MoCr2InB4 in Pmmm | r2SCAN+rVV10 | N(E) within ~0.2 eV of EF 0.484 states/eV per atom
HgSnN2 in No. 122 | MACE-MPA-0 (machine-learned potential) | incompressibility 111 GPa
Sb3GaN4 in P3m1 | DFT-LDA (remark: doubtful: it relaxed to a cell whose proportions differ from the given one's by over 8%) | ΔHf 0.33 eV per atom
Sr2Ag2SeTeF2 in No. 35 | SevenNet-0 (machine-learned potential) | shear sound speed (polycrystalline) 1.639 km s⁻¹ | Debye temperature derived from elastic moduli 195.8 K
CH3N3O2Se in P-1, on the lattice of CH3N3O2S | HISS (remark: doubtful) | harmonic mean of the directional hole effective masses 3.096 mₑ
SrCuGe in P63/mmc | PET-OMAD-S (machine-learned potential) | ΔHf -0.43 eV per atom
V2Ni2Au in No. 127 | HSE06 hybrid DFT (remark: doubtful: it includes the strain energy of another functional's geometry) | ΔHf 0.01 eV per atom
Li6AsSb in No. 187 | DFT-LDA | ΔHf -0.71 eV per atom
NiAs-type NbS, +3% uniaxial strain along [1-100], other dimensions held | HSE06 hybrid DFT | calculated band-gap energy 0.00 eV
anatase TiO2 in No. 141, +2% biaxial strain in the (001) plane | DFT (PBEsol) | average volume per atom 11.5 Å^3/atom [experiment: unstrained TiO2 (I41/amd): volume = 11.36 Å³/atom (diffraction)]
Pb2BiInS5 in Cmc21 | r2SCAN meta-GGA | calculated min. direct gap 1.964 eV
NbZr3Se5Te3 in No. 156 | DFT (PBEsol) (remark: doubtful: it includes the strain energy of another functional's geometry) | ΔHf -0.94 eV per atom
Cu4UO5 in I4/m | DFT (PBEsol) | calculated band-gap energy 0.42 eV
VNO2F6 in C2/m | BEEF-vdW | average volume per atom 14.0 Å^3/atom
Cr8Al in No. 139, +0.5% uniaxial strain along [001] | r2SCAN meta-GGA | lattice parameter a 8.556 Å | cell length c 2.843 Å | mass per unit volume 7.067 g/cm³ | ⟨dNN⟩ 2.408 Å | shortest center-to-vertex distance in the Cr coordination polyhedron 2.319 Å | longest center-to-vertex distance in the Cr coordination polyhedron 2.983 Å
NbMoN2 in No. 187 | TM | N(E) within ~0.2 eV of EF 0.461 states/eV per atom | Fermi-surface average of vF 4.765 10⁵ m/s
Pb5S3Se2 in No. 71 | HSE06 hybrid DFT (remark: doubtful: it includes the strain energy of another functional's geometry) | ΔHf -0.57 eV per atom
NpBr3 in No. 176, +2.4% biaxial strain in the (0001) plane, other dimensions held | HSE06 hybrid DFT | calculated band-gap energy 3.43 eV
Fe3Ir2Pt4Ni3 in P2/m | DFT (PBEsol) | calculated band-gap energy 0.00 eV
RuTiTaO6 in P42nm | PBEsol+DMFT | long-time d-shell moment in the paramagnet (maximum over sites) 0.909 Bohr magnetons | highest instantaneous on-site magnetic moment of the d electrons 1.406 Bohr magnetons
C6H5N3OS in P21, at 4 GPa | PBEsol+D3(BJ) | average volume per atom 8.4 Å^3/atom [experiment: C6H5N3OS (P21) at ambient pressure: volume = 10.86 Å³/atom (diffraction)]
Ga3Al5N7P in No. 156 | LAK | calculated band-gap energy 0.00 eV
C12H4Br4Se2S4 in No. 2 | rVV10 | ΔHf 0.12 eV per atom
AlGaWO6 in No. 163 | r2SCAN meta-GGA | average volume per atom 9.9 Å^3/atom
BaSrCuP2 in No. 36, +2% biaxial strain in the (001) plane | PET-OMAD-S (machine-learned potential) | strain energy per atom 4.704 meV per atom | average in-plane stress (tensile positive) 1.197 GPa
ScNbO4 in No. 65 | GW (G0W0 from r2SCAN) | calculated band-gap energy 3.63 eV [experiment: ScNbO4 (monoclinic wolframite-type, P2/c): band gap = 4.8 eV (powder, UV-vis diffuse reflectance)]
Co9AgCu2 in No. 2, P-1 order with 50% unlike pairs | DFT (PBEsol) | average volume per atom 11.1 Å^3/atom
Zn4SbP3I4 in Cm | rev-vdW-DF2 | ΔHf -0.46 eV per atom
RbBaRhF6 in No. 216 | DFT (PBEsol) | lowest ω_opt(Γ) (< 0 if imaginary) 24.71 1/cm | direction-averaged optical dielectric constant 2.670 | orientationally averaged refractive index in the long-wavelength limit 1.634 | Δn (ne − no) 0.000
SrPdCu4 in No. 187, +1.5% biaxial strain in the (0001) plane, other dimensions held | BLYP (remark: doubtful: the k-mesh, or the interpolation on it, may be too coarse) | N(E) within ~0.2 eV of EF 0.292 states/eV per atom
CuAsSe in No. 60 | TM (remark: doubtful: it includes the strain energy of another functional's geometry) | ΔHf -0.03 eV per atom
RbTaP2O8 in C2/m, +1% uniaxial strain along [001] | HSE06 hybrid DFT | calculated min. direct gap 5.132 eV